Calculated properties

[PET-OMAD-S (machine-learned potential)] ZrPtSi2 (Pmc21), +1% uniaxial strain along [010]: strain-induced change in total energy = 0.930 meV atom⁻¹, uniaxial stress (+ tensile, − compressive) = 1.856 GPa
[DFT-r2SCAN] B3Ca3LiMgN6 (R-3m, #166), under biaxial strain of +1.2% in the (0001) plane: strain perpendicular to the (0001) plane = -0.721 %
[DFT-PBE] AuCdGe2Sc2 (Pmm2, #25): electronic density of states near the Fermi level (within about 0.2 eV) = 0.499 states/eV per atom
[DFT-PBE] C2SiZr (R3m, #160), uniaxial strain ε = -0.8% along [0001]: conduction-band effective mass = 0.49 m0
[DFT-PBEsol] AlIn3P4 (P-43m): mean atomic volume = 24.0 Å^3/atom
[DFT (LDA)] barium monoferrite (BaFe2S4): total magnetic moment per atom = 0.00 Bohr magnetons per atom
[DFT-r2SCAN] CN4Ta2W3 (P-6m2, #187): unit-cell parameter a = 2.919 Å, c-axis lattice parameter = 14.38 Å, calculated density = 15.35 g/cm³, mean nearest-neighbour distance = 2.187 Å, shortest Ta nearest-neighbour distance = 2.213 Å, longest Ta–X distance (X = first-shell neighbor) = 2.305 Å
[DFT-PBEsol] ordered AuGa1.5Al1.5 (P-4m2, #115): mean atomic volume = 16.8 Å^3/atom
[rev-vdW-DF2] INP4 (P3m1, #156): mean atomic volume = 20.0 Å^3/atom
[DFT-PBE] Be5Pt (F-43m, #216): bulk modulus K = 169 GPa
[DFT-PBE] BC2P (P2221, #17): longest C–X distance (X = first-shell neighbor) = 1.839 Å
[DFT (LDA)] Be2SbI (P3m1) (remark: doubtful): wavenumber of the lowest-lying optical phonon at the Brillouin zone centre (negative if imaginary) = 40.86 cm-1
[DFT-PBEsol] InAlN2 (R-3m), +1% biaxial strain in the (0001) plane, other dimensions held: wavenumber of the lowest-lying optical phonon at the Brillouin zone centre (negative if imaginary) = 179.3 cm-1, mean electronic dielectric constant ε_∞ = 7.523
[DFT-r2SCAN] As3CsZn4 (P4/mmm, #123), in the unit cell of RbZn4As3: mean nearest-neighbour distance = 2.648 Å, Cs-site bond length averaged over the 20 nearest neighbours = 3.963 Å
[DFT-PBEsol] Sc3Zn2CdGa3O12 (Cm): mean atomic volume = 11.6 Å^3/atom
[r²SCAN+rVV10] AuH4Tl (Cmmm, #65): mean atomic volume = 12.9 Å^3/atom
[DFT-PBEsol] Ti4AlN3 (P63/mmc): unit-cell parameter a = 2.964 Å, c-axis lattice parameter = 23.27 Å, calculated density = 4.886 g/cm³, mean nearest-neighbour distance = 2.165 Å; vs measured: a = 2.988 Å (hexagonal), density = 4.6 g/cm³ (polycrystal, less than 1 vol% TiN)
[DFT-PBEsol] C3HfTa2 (I4/mmm, #139): unit-cell parameter a = 3.179 Å, c-axis lattice parameter = 13.44 Å, calculated density = 14.09 g/cm³, mean nearest-neighbour distance = 2.225 Å
[DFT-PBE] Fe3GeZr2 (P63/mmc, #194), uniaxial strain ε = +1% along [0001]: unit-cell parameter a = 5.003 Å, c-axis lattice parameter = 8.274 Å, calculated density = 7.826 g/cm³, mean nearest-neighbour distance = 2.609 Å, shortest Fe nearest-neighbour distance = 2.414 Å, longest Fe–X distance (X = first-shell neighbor) = 2.964 Å; vs measured: unstrained Fe3GeZr2 (MgZn2 type, P63/mmc): a = 5.02, c = 8.169 Å
[PET-OMat-S (machine-learned potential)] CsCl-type RuSi (Pm-3m, #221), under biaxial strain of -0.8% in the (001) plane (remark: without LO-TO splitting): top zone-centre optical mode = 243 cm-1
[SevenNet-l3i5 (machine-learned potential)] BaO6PbSn2 (P4/mmm, #123): formation energy from the elements = -1.76 eV per atom
[PET-MAD-S 1.6 (machine-learned potential)] D023 ZrAl3 (I4/mmm), +1.5% biaxial strain in the (001) plane: mean atomic volume = 17.7 Å^3/atom; vs measured: unstrained ZrAl3 (I4/mmm): volume = 17.28 Å³/atom (diffraction)
[PBE+D3(BJ)] half-Heusler AuMgSn (F-43m, #216): mean atomic volume = 22.5 Å^3/atom; vs measured: volume = 21.95 Å³/atom (diffraction)
[DFT-PBEsol] C7GeHf2Si6 (P3m1, #156): electronic density of states near the Fermi level (within about 0.4 eV) = 0.105 states/eV per atom
[PET-OMat-S (machine-learned potential)] ErHfC4 (Pmmm), +1% biaxial strain in the (010) plane: mean atomic volume = 10.5 Å^3/atom
[LAK] corundum-type In2O3 (R-3c), +2.4% biaxial strain in the (0001) plane: directional harmonic mean hole mass ⟨1/m_h*⟩⁻¹ = 2.641 m0, strain-induced change in total energy = 12.83 meV atom⁻¹, average of the two in-plane principal stresses (tension taken as positive) = 7.091 GPa
[rev-vdW-DF2] HfMoSe3Te (P3m1, #156), under biaxial strain of +1% in the (0001) plane: electronic density of states near the Fermi level (within about 0.2 eV) = 0.352 states/eV per atom, strain-induced change in total energy = 1.213 meV atom⁻¹, average of the two in-plane principal stresses (tension taken as positive) = 1.238 GPa
[DFT-PBE] PdIn (Pm-3m): electronic density of states near the Fermi level (within about 0.2 eV) = 0.392 states/eV per atom
[DFT-PBE] copper antimony diselenide (R3m, #160), at 1 GPa: electronic density of states near the Fermi level (within about 0.2 eV) = 0.447 states/eV per atom, mean Fermi velocity ⟨v_F⟩ = 3.729 10⁵ m/s
[DFT-PBE] rock-salt InSe (Fm-3m) (remark: doubtful: it includes the strain energy of another functional's geometry): formation energy from the elements = -0.43 eV per atom; vs measured: InSe (phase not stated): formation enthalpy = -118 kJ/mol (powder, 298.15 K, uncertainty 13 kJ/mol, auxiliary data not documented, oxygen combustion calorimetry)
[DFT-PBE] defect stannite zinc indium selenide (I-42m, #121): theoretical E_g = 0.83 eV; vs measured: ZnIn2Se4 (I-42m): band gap = 1.82 eV (film, 293 K, optical absorption)
[DFT-PBEsol] ordered SrZr0.5Ti0.5O3 (P4/mmm, #123): mean atomic volume = 13.0 Å^3/atom